Calculations on Be2Pb3S5 [C2/m, monoclinic] with hybrid DFT (HSE06) yield a theoretical band gap of 1.21 eV.
With DFT (PBEsol), we obtain for Au3GaMg4 [R-3m, rhombohedral] a theoretical band gap of 0.00 eV.
Calculations on ZnSb2SeSCl2 [Cm] (on the lattice of HgSb2SeSCl2) with r2SCANh yield a theoretical band gap of 1.02 eV.
With GW (G₀W₀@LDA), we obtain for Xe [Im-3m] a theoretical band gap of 9.44 eV. As measured, Xe (fcc, Fm-3m) has a band gap of 9.3 eV.
Calculations on CuS4Zn3 [P-43m, cubic] with hybrid DFT (HSE06) yield a theoretical band gap of 0.00 eV.
With GLLB-SC, we obtain for an atomically thin sheet of Sb2Se3 a theoretical band gap of 1.58 eV.
With HSEsol, we obtain for F6PbRbRh [F-43m, cubic] (pressurized to 2 GPa) a theoretical band gap of 4.03 eV.
With DFT (r2SCAN), we obtain for Mo5Nb2 [I4/mmm, tetragonal] (-0.8% [110] uniaxial strain) a theoretical band gap of 0.00 eV.
With CAM-B3LYP, we obtain for chalcopyrite As2MgSi (shear strain of +2.25% between the [100] and [001] directions) a theoretical band gap of 4.44 eV. Measurements on unstrained As2MgSi (I-42d) find an optical gap of 1.83 eV (at an unstated temperature).
Calculations on Co2FeNi9 [P4/mmm, tetragonal] with HSEsol yield a theoretical band gap of 0.00 eV.
Calculations on USi2 [Cmmm] with DFT (r2SCAN) yield a theoretical band gap of 0.00 eV.
With r2SCAN+rVV10, we obtain for HgSbTe2 [Amm2, orthorhombic] a theoretical band gap of 0.00 eV.
Calculations on Cd3Hg3S4Te2 [P3m1] with DFT (r2SCAN) yield a theoretical band gap of 0.00 eV.
Calculations on Re7V2 [P-3m1, trigonal] (under biaxial strain of -1.6% in the (0001) plane) with DFT (r2SCAN) yield a theoretical band gap of 0.00 eV.
With DFT (PBEsol), we obtain for Cr3Fe [Pm-3n, cubic] (remark: doubtful) a theoretical band gap of 0.00 eV.
With HSE12s, we obtain for B6As5Sb [Cm] (-2% biaxial strain in the (001) plane) a theoretical band gap of 1.16 eV.
Calculations on Ca2Cu2Zn [Immm, orthorhombic] with hybrid DFT (HSE06) yield a theoretical band gap of 0.00 eV.
With HISS, we obtain for C10H24N2NiO6 [C2, monoclinic] a theoretical band gap of 6.37 eV.
With DFT (PBEsol), we obtain for Co4PSi3Y2 [P4mm, tetragonal] (-1% [110] uniaxial strain) a theoretical band gap of 0.00 eV.
Calculations on GdKSSe [P2/m, monoclinic] with hybrid DFT (HSE06) yield a theoretical band gap of 2.63 eV.
With TPSS, we obtain for AlCoMg2 [P63/mmc, hexagonal] a theoretical band gap of 0.00 eV.
Calculations on SiSe2 [P6322] with PBEsol0 yield a theoretical band gap of 1.82 eV. Measurements on SiSe2 (phase not stated) find a band gap of 2.4 eV.
Calculations on Al2C3Ti5 [R-3m, rhombohedral] (-1% [11-20] uniaxial strain) with DFT (PBEsol) yield a theoretical band gap of 0.00 eV.
Calculations on AlNb4Mo5 [P4/mmm] with hybrid DFT (HSE06) yield a theoretical band gap of 0.00 eV.
Calculations on B4Mn [Immm, orthorhombic] (shear strain of +3% between the [001] and [100] directions) with DFT (r2SCAN) yield a theoretical band gap of 0.00 eV.
Calculations on TaIrGe [P-42m] with hybrid DFT (HSE06) yield a theoretical band gap of 0.00 eV. As measured, TaIrGe (cubic half-Heusler (LiAlSi-type), F-43m) has a band gap of 1.64 eV (ceramic, 300 K, UV-vis diffuse reflectance).
Calculations on AuBiCuSn2 [P3m1, trigonal] with hybrid DFT (HSE06) yield a theoretical band gap of 0.00 eV.
With SOGGA, we obtain for CrN4V2W [P-6m2, hexagonal] (+1.5% [0001] uniaxial strain) a theoretical band gap of 0.00 eV.
With DFT (PBEsol), we obtain for Ba2O6PbW [C2/m, monoclinic] a theoretical band gap of 1.88 eV.
With HSE06+D3(BJ), we obtain for Nb2Se [P4/nmm, tetragonal] (under biaxial strain of -2% in the (001) plane) a theoretical band gap of 0.00 eV.
With DFT (PBEsol), we obtain for Ba2BiLi2Sb [Imma, orthorhombic] (biaxially strained by +2% in the (001) plane, cell otherwise fixed) a theoretical band gap of 0.23 eV.
With r2SCAN50, we obtain for LaCmBr3Cl3 [P-6] (-1.5% uniaxial strain along [11-20]) a theoretical band gap of 7.72 eV.